Calculated properties

Crystal  Symmetry  System  Functional  Remark  Result  observed
titanium monoarsenide  P6_3/mmc, #194  [1-100] axis strained uniaxially by -1.5%  DFT (PBE)  -  a-axis lattice constant 3.616 Å; c-axis lattice parameter 12.16 Å; ρ 5.868 g/cm^3; average distance from each atom to its closest neighbor 2.558 Å; shortest Ti–X distance (X in the first shell) 2.531 Å; maximum first-shell bond length around titanium 2.649 Å  unstrained TiAs (P63/mmc): a = 3.64, c = 12.06 Å (powder)
rhombohedral barium metatitanate  -  -  DFT (PBE)  -  mean high-frequency relative permittivity 5.513; direction-averaged n(0) 2.348; refractive index difference n_e − n_o -0.146  BaTiO3 (P4mm): electronic permittivity = 5.76 (approximate, square of visible refractive index 2.4), size of the birefringence = 0.097 (single crystal, at 450 nm); BaTiO3 (perovskite, P4mm): refractive index = 2.4
NiPt  R-3m, #166  [0001] axis strained uniaxially by +2.4%  DFT (PBE)  -  theoretical energy gap 0.0 eV  unstrained Pt0.5Ni0.5 (alloy, disordered fcc, Fm-3m): band gap = 0 eV (a metal, no gap)
HfRu2TiO8  P4mm, #99  -  DFT (PBEsol)  doubtful  hole effective mass (harmonic mean over directions) 2.479 mₑ  -
PbAl2TiO6  I-42m, #121  at a pressure of 20 GPa  DFT (PBE)  -  V/N 9 Å3/atom  -
SnGe2O6  C2, #5  C2 ordering, 33% unlike pairs  MACE-MPA-0 (machine-learned potential)  -  ΔE_f -1.7 eV per atom  -
Sr2HfFeO6  Fm-3m  spins ferromagnetic  HSEsol  -  net magnetization 0.2 μB per atom  -
CoPdCuIn  F-43m, #216  -  DFT (PBE)  -  net magnetization 0.3 μB per atom  -
NbGeCSi  P3m1, #156  lattice fixed to that of TiGeCSi  rev-vdW-DF2  -  electronic DOS in a window of about ±0.2 eV centered on the Fermi energy 0.335 states/eV per atom; average electron speed at the Fermi level 6.027 10⁵ m/s  -
PbGe5C6  P3m1, #156  -  PET-MAD-S 1.6 (machine-learned potential)  -  Voigt–Reuss–Hill shear modulus 123.0 GPa; Young's modulus (Voigt–Reuss–Hill average) 294.7 GPa; c11 338.6 GPa; c12 84.58 GPa; c13 55.85 GPa; c33 395.6 GPa  -
FeNiO2  P3m1, #156  -2.4% isotropic strain within the (0001) plane  DFT (PBE)  -  maximum site-projected spin moment 3.611 μB; average in-plane stress (tensile positive) -3.787 GPa  -
ordered WSe1.75Te0.25  Pm, #6  biaxially strained by +1.6% in the (001) plane, cell otherwise fixed  PBE+D3(BJ)  -  theoretical smallest direct gap 1.096 eV  -
monoclinic indium digermanate  -  +2.4% isotropic strain within the (010) plane  DFT (PBE)  doubtful  hole effective mass (harmonic mean over directions) 0.988 mₑ  -
TaNb5N6  Cm, #8  +1.5% isotropic strain within the (001) plane  PET-OMAD-S (machine-learned potential)  -  V/N 11 Å3/atom  -
ordered Ge0.5Si0.5O2  P-3m1, #164  -  SCAN  -  theoretical energy gap 4.7 eV  -
TaTiN2  P-6, #174  -  MACE-MPA-0 (machine-learned potential)  -  V/N 11 Å3/atom  -
MoNbVSi6  P2, #3  -  DFT-LDA  doubtful: it includes the strain energy of another functional's geometry  ΔE_f -0.6 eV per atom  -
In5GaN6  P3m1, #156  +1% strain along [0001], no Poisson relaxation  HSE06 hybrid DFT  -  theoretical energy gap 0.7 eV  -
Ta3C2  P6_3/mmc, #194  -  MACE-MPA-0 (machine-learned potential)  -  ΔE_f -0.4 eV per atom  -
tetragonal rutile tin(IV) oxide  -  +1.5% isotropic strain within the (001) plane  PET-OMat-S (machine-learned potential)  -  strain energy per atom 4.445 meV per atom; average in-plane stress (tensile positive) 3.648 GPa  -
GeS2  Ibam  on the lattice of SiS2  r2SCAN+D3(BJ)  without LO-TO splitting  highest optical phonon frequency at Γ 474 1/cm  -
W2CrB2  Pnnm, #58  -  DFT (PBE)  -  net magnetization 0.0 μB per atom  -
ordered W0.6Mo0.4  Fmmm, #69  -1% isotropic strain within the (001) plane  SCAN  -  electronic DOS in a window of about ±0.2 eV centered on the Fermi energy 0.486 states/eV per atom  -
Cd2Sn2AsP3  Pc, #7  -  DFT (PBEsol)  doubtful: it includes the strain energy of another functional's geometry  ΔE relative to the C2 configuration 26.67 meV per atom  -
Pt7NiGe2Si6  Pm, #6  +1.6% strain along [100], no Poisson relaxation  DFT (PBE)  -  electronic DOS in a window of about ±0.4 eV centered on the Fermi energy 0.267 states/eV per atom  -
cristobalite-type germanium(IV) oxide  P4_12_12, #92  -  MACE-MPA-0 (machine-learned potential)  -  c44 40.77 GPa; ν_H 0.027; longitudinal wave velocity of the polycrystalline aggregate 3.747 km/s; polycrystalline shear wave velocity 2.612 km/s; Debye temperature from elastic constants 334.6 K  GeO2 (amorphous): Poisson's ratio = 0.21, longitudinal speed of sound = 3510 m/s, or 3.51 km/s, transverse speed of sound = 2.21 km/s (290 K); GeO2 (rutile, P42/mnm): Debye temperature = 773.3 K (293 K, from elastic constants, Hill average of single-crystal elastic constants, ultrasonic pulse)
Ga2B4N3P3  Amm2, #38  -  HSE06@PBE  -  theoretical smallest direct gap 1.867 eV  -
MgPdF4  Cmmm, #65  -  r2SCAN+rVV10  -  electronic DOS in a window of about ±0.2 eV centered on the Fermi energy 0.897 states/eV per atom  -
InGa3Al2N6  R3, #146  -1.5% isotropic strain within the (0001) plane  DFT-LDA  -  hole effective mass (harmonic mean over directions) 0.521 mₑ  -
Sr2ZrTiO6  Fm-3m, #225  -  rigid-ion Morse (force field)  -  V/N 13 Å3/atom  -
InVO4  I41/a  -  DFT (PBE)  doubtful: it includes the strain energy of another functional's geometry  ΔE_f -1.9 eV per atom  -
K3NbO8  I-42m, #121  +2.4% isotropic strain within the (100) plane  r2SCAN meta-GGA  -  c-axis lattice parameter 7.932 Å; ρ 3.012 g/cm^3; average distance from each atom to its closest neighbor 1.844 Å; shortest Nb–X distance (X in the first shell) 2.008 Å; maximum first-shell bond length around niobium 2.062 Å; relative change in the (100) interplanar spacing -1.163 %  unstrained K3NbO8 (I-42m): c = 7.872 Å (powder X-ray diffraction)